Simulation summary

According to r²SCAN, Mg3As2 in Pbcn has a calculated energy gap of 1.31 eV. Measurements on Mg3As2 (cubic, Ia-3) find a band gap of 2.6 eV.

According to r2SCAN+rVV10, Na6BaCl8 in Fm-3m, #225 has a calculated energy gap of 5.60 eV.

According to r2SCAN+rVV10, Ra2Pd2Ag in Immm, #71 has a calculated energy gap of 0.00 eV.

At the HSE level, CoAlO3 in R3c, #161 shows a calculated energy gap of 3.89 eV.

According to evGW0, defect chalcopyrite ZnIn2Se4 has a calculated energy gap of 2.34 eV. In experiments on ZnIn2Se4 (I-4), the band gap is 1.82 eV.

According to HSE, CuBr-IV in P4/nmm has a calculated energy gap of 2.52 eV. Experimentally, CuBr (γ, F-43m) has a band gap of 3.08 eV (0 K, direct).

According to HSE, Tl2GeF6 in Fm-3m has a calculated energy gap of 6.03 eV.

At the HSE level, MgGaSbTe in R3m, #160 shows a calculated energy gap of 1.09 eV.

At the GGA-PBEsol level, TbScTa2O8 in C2 (remark: 4f levels left out) shows a calculated energy gap of 3.80 eV.

According to HSE, Ta2Pt3S8 in Pbam, #55 has a calculated energy gap of 1.25 eV.

According to HSE06 with spin-orbit coupling, rock-salt SrTe in Fm-3m has a calculated energy gap of 2.14 eV. Experimentally, it has a smallest direct gap of 3.6 eV (optical spectroscopy).

At the DD-r2SCANH with spin-orbit coupling level, Na3Ca2SbO6 in C2/m, #12 shows a calculated energy gap of 6.30 eV.